How well do first-principles methods describe C6H6CdCl2N4 (P21/c)?

Volume
- calculated, r2SCAN+rVV10: 11.82 Å³/atom
- expt.: 12.27 Å³/atom (296 K, diffraction)